| compound | symmetry | system | method | remark | result | expt. |
|---|---|---|---|---|---|---|
| ZrTiSiGe | P21/m, #11 | - | DFT (PBEsol) | - | average volume per atom 16.4 Å3/atom | - |
| TiTa3Nb2C3 | Cm | - | DFT-LDA | - | average DOS within approximately ±0.4 eV of the Fermi level 0.503 states/eV per atom | - |
| wurtzite AlAs | P63mc | - | PBE+D3 | - | calculated largest eigenvalue gap in the neighborhood of the Fermi level 1.720 eV; calculated occupied-unoccupied gap 1.720 eV | AlAs (F-43m): band gap = 2.16 eV (approximate) |
| cadmium zinc telluride CdZnTe2 | R3m, #160 | (11-20) surface plane, thickness t = 4.5 Å | DFT (PBE) | - | calculated bandgap 2.10 eV | - |
| calcium chloride CaCl2 | P-3m1, #164 | - | HSE06@PBE | - | calculated bandgap 6.89 eV | CaCl2 (Pnnm): band gap = 10.5 eV (single crystal, XPS and quantum yield) |
| La-Pt-Au-Sn compound La2Pt3AuSn4 | Amm2, #38 | - | DFT (PBEsol) | - | average volume per atom 22.7 Å3/atom | - |
| MnAs | Pnma | (001) surface, 8.9 Å film | AM05 | doubtful: it includes the strain energy of another functional's geometry | surface energy σ 1.62 J m-2 | - |
| CuGaSSe(010) surface | Cc, #9 | thickness t = 11.5 Å | DFT (PBE) | - | conduction band minimum below the vacuum level 4.03 eV | - |
| Si2GeSn | Pmm2, #25 | Ga-on-Si substitution (Ga(Si)) (next to 2 Si and 2 Sn), in-plane biaxial strain of -2.4%, (001)-oriented ({001} in the tetragonal setting), 1 of 16 sites doped | DFT (PBE) | - | calculated occupied-unoccupied gap 0.000 eV | - |
| yttrium tantalum niobium oxide Y2TaNbO8 | Immm, #71 | - | DFT (PBE) | - | Nb–neighbour distance averaged over the 6 closest atoms 2.025 Å | - |
| gallium phosphide GaP | - | (110) surface plane, thickness t = 7.8 Å | HSE06@PBE | - | valence band maximum below the vacuum level 5.82 eV | ionisation energy = 6.01 eV ((110) face) |
| AlSnN2Br | - | (100) film, about 7 Å thick (on the ordered crystal's own axes) | DFT (PBE) | - | vacuum work function 5.25 eV | - |